Simulation summary

Co2Ga2Se5 (P-3m1) (at 1.5 GPa) was studied in r²SCAN+rVV10, where its spin polarisation near the Fermi level equals 98.86 % and its largest spin moment on one atom equals 1.162 μB.
Within r²SCAN, LaY2Co4Pb2 (C2/m) is found to have a spin polarisation near the Fermi level of -55.36 % and a largest spin moment on one atom of 1.551 μB.
Cu4O3 (I41/amd) was studied in MS-B86bl, where its spin polarisation near the Fermi level equals -0.65 % and its largest spin moment on one atom equals 0.598 μB. When Cu4O3 (I41/amd) is measured, the ordered moment is 0.46 μB (for Cu, on Cu²⁺, the only magnetic site, by neutron diffraction, on a natural single crystal).
Within optB88-vdW, Zn4CoRu3La2 (P-4m2) (remark: doubtful) is found to have a spin polarisation near the Fermi level of -34.14 %.
La2Ni3MnSi4 (P-4m2) (on the lattice of La2Ni3MnGe4) was studied in MS-B86bl (remark: doubtful), where its spin polarisation near the Fermi level equals 4.29 %.
Al4V (Im-3m) was studied in DFT-LDA, where its spin polarisation near the Fermi level equals -52.53 % and its largest spin moment on one atom equals 0.521 μB.
Within DFT-LDA, MoHf2S6 (R-3) (P = 2 GPa) is found to have a spin polarisation near the Fermi level of 21.76 % and a largest spin moment on one atom of 0.608 μB.
cubic quadruple perovskite Mn7SrO12 ((001) in-plane biaxial strain of -2%) was studied in r²SCAN, where its spin polarisation near the Fermi level equals 99.87 %, its largest spin moment on one atom equals 3.877 μB, its energy relative to the unstrained cell equals 9.359 meV/atom and its mean in-plane stress, positive in tension equals -7.133 GPa.
CaEuFe4Si4 (Cmmm) (-3% biaxial strain in the (010) plane) was studied in GGA-PBEsol, where its spin polarisation near the Fermi level equals -1.51 %, its largest spin moment on one atom equals 6.547 μB and its mean in-plane stress, positive in tension equals -4.832 GPa.
Within GGA-PBEsol, Al3Ag3Co (R3m) (remark: doubtful) is found to have a spin polarisation near the Fermi level of -32.65 %.
Within rev-vdW-DF2, WRe2S4Se2 (P-6m2) (remark: doubtful) is found to have a spin polarisation near the Fermi level of 9.45 % and a largest spin moment on one atom of 0.334 μB.
ScIrBa2O6 (P4/mmm) (P4/mmm ordering, 67% unlike pairs) was studied in GGA-PBEsol (remark: doubtful), where its spin polarisation near the Fermi level equals -2.58 % and its energy relative to the Fm-3m order equals 55.19 meV/atom.